DFT results

At the HSE03 level, 1T-zirconium diselenide shows a calculated smallest direct gap of 1.621 eV. Experimentally, ZrSe2 (P-3m1) has a smallest direct gap of 1.61 eV.
According to LDA, Hg3S5SeZn3 in P3m1, #156 (remark: doubtful: it includes the strain energy of another functional's geometry) has a formation energy per atom of -0.5 eV per atom.
At the PET-OMAD-S (machine-learned potential) level, O4SnW in Pnna, #52 (+2% (100) biaxial strain) shows a V/N of 14 A^3/atom. Experiment gives unstrained O4SnW (Pnna) a volume of 13.65 Å³/atom (diffraction).
According to PBEsol, a sheet of Ti4SeS7 (+1.5% uniaxial strain along a shortest lattice vector) has a vertical distance between the top and bottom atoms of 3.036 angstrom.
According to PET-OMat-S (machine-learned potential), CaSi6 in Cmcm, #63 has an isotropic shear modulus μ (Hill approximation) of 40.89 GPa, an E_VRH of 102.8 GPa, a Poisson's ratio (Voigt–Reuss–Hill average) of 0.258, an aggregate compressional wave velocity VP of 6.876 km s⁻¹, a vt (polycrystal) of 3.930 km s⁻¹ and a Debye temperature from elastic constants of 489.9 K.
At the PBE level, Fe3RuSi4 in R3, #146 (-0.5% (0001) biaxial strain) (remark: doubtful: the gap is so narrow that the bands may be crossed or inverted) shows a calculated smallest direct gap of 0.165 eV.
At the PBEsol level, NbO8Si2Zr in I-4m2, #119 (+3% (110) biaxial strain) shows a lattice strain perpendicular to the (110) planes of -3.897 %.
According to PET-OMAD-S (machine-learned potential), Nb2AlC MAX phase in P63/mmc (+1.6% biaxial strain in the (11-20) plane) has an E_strain of 7.480 meV atom⁻¹ and a mean in-plane stress (negative in compression) of 5.149 GPa.
At the LDA level, hcp yttrium in P63/mmc, #194 (-1.5% uniaxial deformation along [11-20]) (remark: without LO-TO splitting) shows a highest-frequency Γ mode without LO–TO splitting of 149 1/cm.
At the PBEsol level, a 2D slab of MoTaTe4 shows a work function φ of 5.0 eV.
At the PBE level, Ba2O3Sr in P-3m1, #164 (pressure: 3 GPa) shows a V/N of 20 A^3/atom.
At the HSEsol level, a 2D slab of GeSe (germanium selenide) shows a calculated smallest direct gap of 1.216 eV.